## Ni2Ga3Bi (No. 164), no spin
r2SCAN meta-GGA results
cell volume per atom: 17.6 Å^3/atom

## NaPd4P2 (P42/mnm)
r2SCAN+rVV10 results
density: 7.78 g cm⁻³
energy above the lowest-energy combination of other phases: 7 meV atom⁻¹
E_coh: 4.25 eV atom⁻¹
electronic density of states at the Fermi level N(EF): 0.31 per eV per atom

## RaYCuSe3 (No. 63)
r2SCAN meta-GGA results
energy cost of selenium loss to the elemental solid: 1.28 eV per Se atom
first-step mass loss due to Se release: 6.4 %

## Y4Rh9Si5 (No. 166)
r2SCAN meta-GGA results
cell volume per atom: 16.3 Å^3/atom

## magnesium phosphide (No. 224)
r2SCANh results
total magnetic moment per atom: 0.00 μB per atom

## NaSc(CN2)2 (Pbcn)
r2SCAN meta-GGA results
heat of formation: -0.84 eV atom⁻¹

## V2BO4 (No. 227)
r2SCAN+U results
heat of formation: -2.42 eV atom⁻¹

## Rb3N2Br9 (P4/mmm)
HSE06 hybrid DFT results
theoretical minimum vertical gap between the valence and conduction bands: 2.59 eV

## K2U2O7 (P21/m)
r2SCAN+rVV10 results
cell volume per atom: 16.3 Å^3/atom
measured: K2U2O7 (P21): volume = 15.93 Å³/atom (diffraction)

## NaCuNb2O6 (No. 146)
r2SCAN meta-GGA results
density: 5.34 g cm⁻³
energy above the lowest-energy combination of other phases: 74 meV atom⁻¹
E_coh: 5.88 eV atom⁻¹

## RbNi(SeH)Se (P21/m), gap: HSE06, wavelength: 510, thickness: 500
an independent-particle absorption spectrum (r2SCAN+rVV10, shifted to HSE06's gap) results
theoretical optical absorption edge minus bandgap: 0.17 eV
refractive index n (λ = 510 nm): 2.67
birefringence at 510 nm: 0.788

## RbFeCl3 (No. 194)
r2SCAN meta-GGA results
cell volume per atom: 25.8 Å^3/atom

## Li7Si2O6(AsO4) (Pmn21)
HSE06 hybrid DFT results
theoretical Eg: 6.67 eV

## FeAl3O6 (Pm)
r2SCAN meta-GGA results
heat of formation: -2.79 eV atom⁻¹

## calcium peroxide (No. 205)
DD-r2SCANH results
bandgap difference (lowest direct − fundamental, DD-r2SCANH): 0.00 eV

## K2MgCoF6 (No. 225)
r2SCAN+U results
heat of formation: -3.14 eV atom⁻¹